Formula & Symmetry & System & Functional & Remark & Result & observed \\
\hline
InGaP$_2$ & R$\bar{3}$m, rhombohedral & - & LDA & doubtful: it includes the strain energy of another functional's geometry & enthalpy of formation -0.02 eV per atom & - \\
(100) monoclinic Ga$_2$O$_3$ surface & - & thickness t = 6.0 Å & LDA & - & γ$_{surf}$ 0.84 J/m² & - \\
double perovskite Ca$_2$MgWO$_6$ & - & - & MACE-MPA-0 (machine-learned potential) & - & V/N 12.1 A^3/atom & volume 11.60 Å³/atom (293 K, diffraction) \\
rhombohedral BiAlO3 & R3c & Hf substituting for Bi, 25% Hf & r²SCAN & - & lattice parameter along the a axis 5.309 Å; lattice parameter c 13.37 Å; average nearest-neighbor distance at the 6-coordinate dopant site 2.132 Å; relative change in volume per atom -1.938 % & - \\
HgZnSeTe & R3m & (11-20) surface, 4.3 Å film & HSEsol & - & ionization energy 6.00 eV & - \\
(101) FeSn$_2$ surface & I4/mcm, tetragonal & thickness t = 6.1 Å & PBEsol & not the ground state & average nearest-neighbor distance 2.583 Å; distance between the top and bottom atomic planes of the slab 4.762 Å; minimum nearest-neighbour distance 2.464 Å & - \\
BaTe2S & P-421m & - & PBE & doubtful: the gap is so narrow that the bands may be crossed or inverted & theoretical band-gap energy 0.11 eV & - \\
HfPtS$_2$Te$_2$ & Pm, monoclinic & phosphorus dopant on a sulfur site (PS) (next to 1 Hf and 2 Pt), 1-in-8 replacement & optB88-vdW & - & average DOS within approximately ±0.4 eV of the Fermi level 0.247 states/eV per atom & - \\
Hf$_3$InN$_4$ & Pm$\bar{3}$m, cubic & neutral antisite indium on the hafnium sublattice (InHf), 64-site supercell, all Δμ = 0 relative to the elemental phases & PBEsol & doubtful & formation energy 4.46 eV & - \\
MgIn$_2$Se$_4$ & R$\bar{3}$m, rhombohedral & 2D sheet, 2-layer stack & rev-vdW-DF2 & - & average nearest-neighbor distance 2.596 Å; z$_{max}$ − z$_{min}$ of the atomic positions 23.51 Å; average spacing between adjacent layers 13.29 Å & - \\
In$_4$Te$_3$S & - & 2D sheet & PBEsol & doubtful & electron affinity χ 3.84 eV & - \\
(010) Mn$_2$PAs surface & Pmc2$_1$, orthorhombic & thickness t = 17.7 Å & PBEsol & - & average nearest-neighbor distance 2.273 Å; distance between the top and bottom atomic planes of the slab 16.54 Å; minimum nearest-neighbour distance 2.182 Å & - \\